Simulation summary

tetragonal NaLiSeO₄ [No. 82] by DFT (LDA) (remark: doubtful: it relaxed to a cell whose proportions differ from the given one's by over 8%) → V/N 14 Å³ per atom
monoclinic Be₂Sn₂PAs₃ [No. 5] by DFT-r2SCAN → E_f -0.3 eV atom⁻¹
defect chalcopyrite zinc thiogallate [No. 82] by DFT-PBEsol → V/N 20 Å³ per atom
orthorhombic TiRu₂RhAl₂ [No. 65] by PET-OMat-S (machine-learned potential) → frequency of the lowest Γ-point optical mode (negative values denote imaginary frequencies) 133.6 1/cm
monoclinic BaCaNi [No. 11], -1% axial strain in the [100] direction by DFT-PBEsol → frequency of the lowest Γ-point optical mode (negative values denote imaginary frequencies) 51.04 1/cm
rhombohedral AgGaSSe [No. 160] by vdW-DF-cx (remark: doubtful: it includes the strain energy of another functional's geometry) → E_f 0.0 eV atom⁻¹
Mg6S5Se [P-3m1] by MACE-MPA-0 (machine-learned potential) → Hill-averaged shear modulus G_H 47.12 GPa, polycrystalline Young's modulus (Hill) 116.2 GPa, single-crystal elastic constant C11 136.8 GPa, single-crystal elastic constant C12 41.67 GPa, single-crystal elastic constant C13 38.29 GPa, single-crystal elastic constant C33 142.0 GPa
Pb4CdS3Se2 [I4mm], +0.75% biaxial strain in the (110) plane by DFT-r2SCAN → computed energy band gap 0.6 eV
chalcopyrite cadmium tin arsenide by DFT-HSE06 → V/N 28 Å³ per atom
orthorhombic Ta₃Mn₃Ir₃Al₂Tl [No. 44] by HISS → V/N 15 Å³ per atom
hexagonal yttrium dialuminide [No. 191] by DFT-r2SCAN (remark: without LO-TO splitting) → highest-frequency Γ mode without LO–TO splitting 373 1/cm
orthorhombic SnCd₂ZnO₄ [No. 74] by DFT-HSE06 → E_f -0.9 eV atom⁻¹
tetragonal TiW₃ [No. 123] by DFT-PBEsol → V/N 16 Å³ per atom
MgCuAl [Imma] by DFT-HSE06 → bulk elastic modulus 82 GPa
MgZn3Te4 [P-43m] by DFT-r2SCAN → V/N 30 Å³ per atom
GeSi2 [P-3m1], at 2 GPa by DFT-HSE06 → computed minimum direct energy gap 2.035 eV
monoclinic CaPd₂Sn [No. 12] by DFT-PBEsol → electronic density of states near the Fermi level (within about 0.4 eV) 0.478 states/eV per atom
tetragonal CaY₂Cu₂Au [No. 107] by DFT-HSE06 → E_f -0.4 eV atom⁻¹
hexagonal MoAlB₄ [No. 191] by rSCAN → electronic density of states near the Fermi level (within about 0.2 eV) 0.369 states/eV per atom
orthorhombic osmium diboride [No. 59], at 3 GPa by DFT-PBEsol → V/N 9 Å³ per atom; vs expt.: OsB2 (Pmmn) at ambient pressure: volume = 9.14 Å³/atom (diffraction)
hexagonal ScTa₅ [No. 189] by WC → electronic density of states near the Fermi level (within about 0.2 eV) 1.244 states/eV per atom
CdHgBi2As2 [Pm] by DFT-PBEsol → V/N 26 Å³ per atom
orthorhombic Rb₂TlPO₄ [No. 44] by DFT-PBEsol → electron effective mass 1.08 m0
Sc2Co3PtAg2 [Fmmm] by DFT-r2SCAN → calculated density 9.319 g/cc, avg. NN distance r_NN 2.767 Å, lattice constant a 7.801 Å, b 7.850 Å, unit cell dimension c 7.886 Å, Pt–neighbour distance averaged over the 12 closest atoms 2.774 Å
tetragonal TaRu₃ [No. 139] by DFT-HSE06 → V/N 14 Å³ per atom
tetragonal KLiMgSe₂ [No. 119] by r²SCAN+D3(BJ) → computed energy band gap 3.1 eV
MgNbRuIr [F-43m] by DFT (LDA) → computed energy band gap 0.0 eV
CoTe2 [P-3m1] by DFT-HSE06 → computed energy band gap 0.0 eV; vs expt.: CoTe2 (Pnnm): band gap = 0 eV (a metal, no gap)
trigonal Ca₂GeTe₃ [No. 164] by PET-OMAD-S (machine-learned potential) (remark: without LO-TO splitting) → highest-frequency Γ mode without LO–TO splitting 220 1/cm
Au4Ag2ZnCd [I4/mmm], +1% uniaxial strain along [110] by DFT-r2SCAN → frequency of the lowest Γ-point optical mode (negative values denote imaginary frequencies) 50.49 1/cm
hexagonal NaCaLuH₆ [No. 174], at 5 GPa by DFT-HSE06 → computed minimum direct energy gap 4.811 eV
orthorhombic TiRuW₂N₄ [No. 25] by DFT-HSE06 → electronic density of states near the Fermi level (within about 0.2 eV) 0.316 states/eV per atom